{"compound": "CoAl7W8O32", "space_group": "Cm", "method": "r2SCAN+U", "B_0 [GPa]": 265}
{"compound": "tetragonal V5Sr2O9", "space_group": "P4/mmm", "method": "DFT (r2SCAN)", "B_0 [GPa]": 190}
{"compound": "tetragonal In4Pd2Sc", "space_group": "P4/mmm", "method": "DFT (r2SCAN)", "B_0 [GPa]": 94}
{"compound": "tetragonal Pt7TiSr2P3", "space_group": "I-4m2", "method": "DFT (r2SCAN)", "B_0 [GPa]": 154}
{"compound": "monoclinic YSrF5", "space_group": "C2/c", "method": "r2SCAN+rVV10", "B_0 [GPa]": 88}
{"compound": "tetragonal AlGaCaSe4", "space_group": "P4/nbm", "method": "DFT (r2SCAN)", "B_0 [GPa]": 37}
{"compound": "rhombohedral FeCuO3", "space_group": "R-3", "method": "r2SCAN+U", "B_0 [GPa]": 209}
{"compound": "mcbirneyite (copper(II) orthovanadate)", "method": "r2SCAN+U+rVV10", "B_0 [GPa]": 89, "expt.": "bulk modulus = 52 GPa (high-pressure synchrotron X-ray diffraction)"}
{"compound": "orthorhombic SnTi8", "space_group": "Cmcm", "method": "r2SCAN+rVV10", "B_0 [GPa]": 112}
{"compound": "monoclinic WLaBO6", "space_group": "P21", "method": "r2SCAN+rVV10", "B_0 [GPa]": 118}
{"compound": "tetragonal InCa", "space_group": "I4/mmm", "method": "r2SCAN+rVV10", "B_0 [GPa]": 40}
{"compound": "rhombohedral CuNa6Ge2", "space_group": "R-3m", "method": "DFT (r2SCAN)", "B_0 [GPa]": 23}